First-principles data

Calculations on the (010) surface of Mg4CdO5 (Immm) (6.5 Å film) with PBE+D3 yield an ionization energy of 4.79 eV.
With DFT-PBE, we obtain for a neutral Sn monovacancy (site 3 of 4) in SiSn (P1) (supercell of 32 atoms, under silicon-rich conditions) (remark: doubtful: it includes the strain energy of another functional's geometry) an E_form of 0.26 eV.
Calculations on a neutral Si vacancy (site 4 of 5) in GeSi5 (P3m1) (24-atom cell, Ge-rich) with PET-MAD-S 1.6 (machine-learned potential) yield an E_form of 3.87 eV.
Experiment gives bulk NaBr (Fm-3m) a band gap of 7.7 eV (single crystal). Calculations on the B1 sodium bromide(110) surface (12.5 Å slab) with HSE06@PBE yield a theoretical direct band gap of 4.804 eV.
Calculations on the CdMgSe₂(11-20) surface (R3m) (6.5 Å slab) with DFT-PBE yield an ionization energy of 5.85 eV.
Calculations on the (110) facet of stishovite (silica) (P4₂/mnm) (9.0 Å slab) with DFT-PBE yield an average nearest-neighbor distance of 1.746 Å, a height difference between the highest and lowest nuclei in the film of 8.321 Å and a shortest interatomic distance d_min of 1.683 Å.
With DFT-r2SCAN, we obtain for Sn-site In (site 1 of 3) in Sn₃Ge₅ (P3m1) (1 in every 12 substituted) a theoretical energy gap between occupied and unoccupied states of 0.000 eV.
With DFT (LDA), we obtain for Sb-site Sn (site 1 of 3) in BiSb₃Se₂Te₄ (R3m) (11.1% Sn substitution) (remark: doubtful) a M_tot per cell of 0.000 μ_B and a maximum local spin moment of 0.000 μ_B.
With LAK, we obtain for Ga₂Pt₂TaSc (Pmc2₁) a mean density of states in a window of roughly ±0.4 eV centred on EF of 0.577 states/eV per atom.
With PBEsol0, we obtain for N-site C (next to 2 Al) in Al₄ScYN₆ (Cm) (16.7% C substitution) (remark: doubtful) a theoretical width of the largest electronic gap close to EF of 1.521 eV.
With DFT-r2SCAN, we obtain for the Zn₃Mg₂S₅(11-20) surface (R3m) (5.8 Å slab) a CBM depth below vacuum of 2.95 eV.
As measured, BaSrTi2O6 (alloy, Pm-3m) has a band gap of 3.46 eV (film, optical absorption edge). With PBE0, we obtain for Ti-site Ni (site 1 of 2) in BST50 (R3m) (1 in every 8 substituted) (remark: doubtful) a theoretical width of the largest electronic gap close to EF of 2.347 eV.
With DFT-HSE06, we obtain for the (11-20) surface of CdHgSeTe (R3m) (8.9 Å film) an ionization energy of 5.75 eV.
In the lab, Ag (fcc, Fm-3m) shows a work function of 4.3 eV. With DFT-PBEsol, we obtain for the hcp silver(0001) surface (P6₃/mmc) (11.8 Å slab) a vacuum work function of 4.67 eV.
Calculations on a neutral B-on-Ga antisite in GaB2AsSb2 (Cm) (30-atom cell, from the pure elements) with DFT-PBE (remark: doubtful: it includes the strain energy of another functional's geometry) yield an E_form of 0.87 eV.
With DFT-PBEsol, we obtain for a slab model of the (110) surface of copper (t ≈ 8 Å, outermost Cu atoms replaced with Au) an average nearest-neighbor distance of 2.518 Å, a thickness between the outermost atoms of 6.708 Å and a substituent–host NN distance in the slab of 2.625 Å.
Calculations on Cd-site Ga in Hg₃CdTe₄ (P-43m) (1 in every 4 substituted) with PET-OMAD-S (machine-learned potential) yield a substitution energy of 0.19 eV.
With r²SCAN+D3(BJ), we obtain for Pt2SSe3 (P2/m) an average volume per atom of 20.6 Å^3/atom.
Experiment gives LaSb2 (Cmce) a = 6.32, b = 6.17, c = 18.57 Å (powder, 300 K, X-ray diffraction, on the paper's own axes). Calculations on lanthanum diantimonide (Cmce) with DFT-PBE yield an a-axis length of 6.404 Å, a cell parameter along the b axis of 6.272 Å and a c of 18.55 Å.
With optB88-vdW, we obtain for Ta3NbCr8 (P3m1) a mean density of states in a window of roughly ±0.4 eV centred on EF of 1.019 states/eV per atom.
Calculations on the MoWNb(010) surface (Fmm2) (9.1 Å slab) with DFT-PBE yield a mean density of states in a window of roughly ±0.2 eV centred on EF of 0.858 states/eV per atom.
Calculations on P-site Si in Y₂PCl₃ (P4/mmm) (1 in every 4 substituted) with DFT-r2SCAN yield an a-axis length of 5.576 Å, a c of 5.274 Å, an average distance from the dopant site to its 4 nearest neighbors of 2.906 Å and a relative variation of the volume per atom of 1.266 %.
With DFT-PBEsol, we obtain for the In₃P₂As(11-20) surface (P3m1) (4.2 Å slab) an ionization energy of 5.30 eV.
With DFT-PBEsol, we obtain for the PbMg(100) surface (Pmma) (10.7 Å slab) (remark: doubtful) a mean density of states in a window of roughly ±0.2 eV centred on EF of 0.422 states/eV per atom.
Calculations on a neutral Ge monovacancy (site 2 of 2) in α-germanium nitride (28-atom supercell) with DFT-PBEsol yield a mean radial shift ⟨Δr⟩ of the defect's first neighbours (negative if inward) of 0.048 Å and a maximum host-atom displacement of 0.305 Å.
Calculations on the ReNbSi(10-10) surface (P-62m) (5.9 Å slab) with DFT-PBEsol yield an average nearest-neighbor distance of 2.511 Å, a height difference between the highest and lowest nuclei in the film of 4.324 Å and a shortest interatomic distance d_min of 2.355 Å.
With DFT-PBE, we obtain for the NiAs-type CuSn(10-10) surface (10.6 Å slab) (remark: doubtful: it includes the strain energy of another functional's geometry) a surface energy σ of 1.01 J m⁻².
With DFT-PBE, we obtain for a (11-20) film of Ca2N (about 9 Å thick, with Sr for the outermost Ca) a vacuum work function of 2.01 eV.
Calculations on Cd5ZnSe3Te3 (Cm) with DFT-r2SCAN yield a Cd–neighbour distance averaged over the 4 closest atoms of 2.739 Å.
With r²SCAN+D3(BJ)-ATM, we obtain for the (11-20) surface of RbSbF6 (R-3) (15.5 Å film) a CBM depth below vacuum of 3.95 eV.
With DFT-PBEsol, we obtain for the TiWC₂(10-10) surface (R-3m) (5.3 Å slab) a mean density of states in a window of roughly ±0.2 eV centred on EF of 0.470 states/eV per atom.
Calculations on the Cu₄OS(110) surface (P-43m) (6.4 Å slab) with DFT-PBEsol yield an average nearest-neighbor distance of 1.925 Å, a height difference between the highest and lowest nuclei in the film of 4.269 Å and a shortest interatomic distance d_min of 1.871 Å.